| Crystal | Symmetry | Case | Functional | Remark | Result | observed |
|---|---|---|---|---|---|---|
| A15 Zr$_3$Au | - | - | GGA-PBEsol | without LO-TO splitting | highest-frequency Γ mode without LO–TO splitting 241 cm^-1 | - |
| Ti$_3$GaC | Pm$\bar{3}$m | - | PET-OMat-S (machine-learned potential) | - | G$_{VRH}$ 85.74 GPa; polycrystalline Young's modulus (Hill) 215.9 GPa; elastic stiffness coefficient c$_{11}$ 293.7 GPa; elastic stiffness coefficient c$_{12}$ 77.14 GPa; elastic stiffness coefficient c$_{44}$ 73.30 GPa; Poisson's ratio (Voigt–Reuss–Hill average) 0.259 | - |
| Rb$_2$CaMgF$_6$ | Fm$\bar{3}$m | - | MS2 | doubtful | hole effective mass m$_h$* harmonically averaged over directions 3.015 mₑ | - |
| open-framework Si (Si24) | Cmcm | +1.6% uniaxial strain along [010], other dimensions held | spline MEAM (force field) | - | lowest q = 0 optical phonon frequency ν$_{opt}$ (minus sign if imaginary) 69.05 cm^-1 | - |
| tetragonal BaWO$_4$ | - | - | v2-sregTM | - | calculated direct band gap 4.985 eV | - |
| IrRhZnAl | F$\bar{4}$3m | - | AM05 | - | volume 13 Å3/atom | - |
| wakefieldite (YVO$_4$) | - | +1.5% uniaxial deformation along [001], cell otherwise fixed | HSEsol | - | calculated band gap E$_g$ 4.3 eV | unstrained YVO4 (I41/amd): band gap 3.7 eV (host lattice of activated phosphor) |
| GeSi$_2$ | Imma | +0.5% strain applied along the [010] axis | r²SCAN | - | strain energy E$_s$ 0.243 meV atom⁻¹; uniaxial stress (+ tensile, − compressive) 0.814 GPa | - |
| CsSrInI$_6$ | P312 | - | r²SCAN | - | volume 53 Å3/atom | - |
| HgPbS$_2$ | P$\bar{4}$m2 | - | GGA-PBEsol | - | volume 30 Å3/atom | - |
| Ti$_2$NbAu | P4/mmm | - | RPA@r2SCAN | - | enthalpy of formation -0.2 eV/atom | - |
| Lu$_3$Ni$_2$O$_6$ | I4/mmm | - | PBEsol+DMFT | - | long-time d-shell moment in the paramagnet (maximum over sites) 0.528 μ_B; largest instantaneous d-shell magnetic moment 1.145 μ_B; effective mass enhancement 2.517 | - |
| Ti$_4$W | I4/m | - | vdW-DF-C09 | doubtful: it includes the strain energy of another functional's geometry | enthalpy of formation 0.0 eV/atom | - |
| GaAl$_4$As$_2$N$_3$ | C2 | - | PET-OMAD-S (machine-learned potential) | - | G$_{VRH}$ 72.78 GPa; polycrystalline Young's modulus (Hill) 182.9 GPa; Poisson's ratio (Voigt–Reuss–Hill average) 0.257; hardness (Vickers, empirical estimate) 10.99 GPa; longitudinal sound velocity v$_l$ (polycrystalline) 7.237 km/s; S-wave velocity of the polycrystalline material 4.141 km/s | - |
| AgAlS$_2$ | P$\bar{4}$m2 | - | SG4 | - | volume 21 Å3/atom | AgAlS2 (P3m1): volume 18.14 Å³/atom (diffraction) |
| Y$_2$CBr$_2$ | R$\bar{3}$m | - | BEEF-vdW | - | lowest q = 0 optical phonon frequency ν$_{opt}$ (minus sign if imaginary) 74.02 cm^-1 | - |
| In$_3$GaSb$_4$ | Pmm2 | - | GGA-PBEsol | - | lowest q = 0 optical phonon frequency ν$_{opt}$ (minus sign if imaginary) 35.41 cm^-1; κ$_l$,avg (300 K) 9.180 W m-1 K-1; Tr(κ$_L$)/3 at 300 K with zero isotopic mass variance 9.228 W m-1 K-1 | - |
| Li$_3$InAl$_2$Se$_6$ | I$\bar{4}$ | - | GGA-PBEsol | - | lowest q = 0 optical phonon frequency ν$_{opt}$ (minus sign if imaginary) 42.43 cm^-1; average high-frequency dielectric constant 5.446; orientationally averaged refractive index in the long-wavelength limit 2.334; linear birefringence (e-ray index minus o-ray index) 0.066 | - |
| TiHfC$_2$ | R$\bar{3}$m | - | GGA-PBEsol | - | ab-plane ρ × λ 27.12 10⁻¹⁶ Ω m²; bulk resistivity × MFP, c direction 22.09 10⁻¹⁶ Ω m² | - |
| NiSi | C2/m | - | GGA-PBEsol | without LO-TO splitting | highest-frequency Γ mode without LO–TO splitting 398 cm^-1 | NiSi (Pnma): highest zone-centre phonon 398 cm⁻¹ (film, Raman scattering at room temperature) |
| CuInBi | P6$_3$mc | fixed AuInBi cell | MS-B86bl | - | electronic DOS in a window of about ±0.2 eV centered on the Fermi energy 0.504 states/eV per atom | - |
| Ta$_2$NbN$_3$ | Cm | - | GGA-PBEsol | without LO-TO splitting | highest-frequency Γ mode without LO–TO splitting 591 cm^-1 | - |
| Ag$_2$SiS$_3$ | Cc | external pressure of 8 GPa | HSE | - | calculated direct band gap 3.020 eV | - |
| Sc$_3$P$_2$Se | Immm | - | r²SCAN | - | lowest q = 0 optical phonon frequency ν$_{opt}$ (minus sign if imaginary) 131.3 cm^-1 | - |
| LaHfNbO$_6$ | P$\bar{3}$1c | -1% biaxial strain parallel to (0001) | r²SCAN | - | lowest q = 0 optical phonon frequency ν$_{opt}$ (minus sign if imaginary) 65.41 cm^-1; average high-frequency dielectric constant 4.299; orientationally averaged refractive index in the long-wavelength limit 2.073; linear birefringence (e-ray index minus o-ray index) -0.163 | - |
| SrPtO3 | Cmcm | - | r2SCAN+D3(BJ)-ATM | - | calculated direct band gap 1.432 eV | - |
| Ca3WO6 | C2/m | - | PET-MAD-S 1.6+D3(BJ) (machine-learned potential) | without LO-TO splitting | highest-frequency Γ mode without LO–TO splitting 831 cm^-1 | Ca3WO6 (P21/c): highest zone-centre phonon 810 cm⁻¹ (polycrystal, Raman) |
| Lu$_2$PtAl$_3$ | R$\bar{3}$m | fixed La$_2$PtAl$_3$ cell | DFT-LDA | - | electronic DOS in a window of about ±0.2 eV centered on the Fermi energy 0.612 states/eV per atom | - |
| Ra2ZnSeO6 | Fm-3m | - | GGA-PBEsol | without LO-TO splitting | highest-frequency Γ mode without LO–TO splitting 564 cm^-1 | - |
| Fe$_2$Sn$_3$Si | I4mm | - | GGA-PBEsol | - | electronic DOS in a window of about ±0.4 eV centered on the Fermi energy 0.658 states/eV per atom; DOS spin polarization near E$_F$ 19.95 %; G$_{VRH}$ 41.38 GPa; polycrystalline Young's modulus (Hill) 110.1 GPa; ω$_{max}$(Γ) of the simulation cell 305.2 cm^-1; largest single-site spin moment (m$_{max}$) 0.350 μ_B | - |
| La$_3$Zn$_2$Ga | P4/mmm | - | GGA-PBEsol | - | lowest q = 0 optical phonon frequency ν$_{opt}$ (minus sign if imaginary) 62.81 cm^-1 | - |
| KSrTi$_2$O$_6$ | P4/mmm | - | GGA-PBEsol | - | electronic DOS in a window of about ±0.2 eV centered on the Fermi energy 0.448 states/eV per atom; G$_{VRH}$ 104.0 GPa; polycrystalline Young's modulus (Hill) 259.7 GPa; elastic stiffness coefficient c$_{11}$ 303.4 GPa; elastic stiffness coefficient c$_{12}$ 120.6 GPa; elastic stiffness coefficient c$_{13}$ 89.47 GPa | - |